Computed values

crystal  space group  system  method  remark  total magnetic moment per atom [μB per atom]  experiment
Ni7Pd5  -  thin (100)-oriented layer, approximately 12 Å in thickness, {10-12}-oriented with respect to the parent hexagonal axes  HSE06  -  0.7  -
orthorhombic Sn4Mn4YLa2  Immm, orthorhombic  -  PBEsol  not the ground state  1.3  -
tetragonal Pd6MnMg  I4mm, tetragonal  -  r2SCAN  -  0.7  -
trigonal VCrRbCl6 (11-20) surface  P312, trigonal  12.4 Å thick film  r2SCAN  -  0.7  -
rhombohedral GaFe6 (0001) surface  R-3m, rhombohedral  11.4 Å thick film  HSE06  -  2.5  -
CaScTaIr2  -  (100) film, about 9 Å thick, with Cu for the outermost Ir  PBEsol  -  0.1  -
tetragonal ZnCrZr2 (110) surface  P4/mmm, tetragonal  6.9 Å thick film  r2SCAN+rVV10  -  0.5  -
HfZrMoO6  P1  -  HSE06  -  0.2  -
monoclinic Ni3Fe2  C2/m, monoclinic  -  WC  -  1.4  Fe0.4Ni0.6 (alloy, Fm-3m): saturation moment per atom 1.5 μB (magnetisation)
CsReCl6  -  (11-20) film, about 14 Å thick (on the ordered crystal's own axes), with Br for the outermost Cl  PBEsol  -  0.2  -
Y4Co3NiSn2  Cm  -  HSE06  -  0.4  -
GdPtSi  -  (110) film, about 7 Å thick, with Pd for the outermost Pt  HSE06  -  2.4  -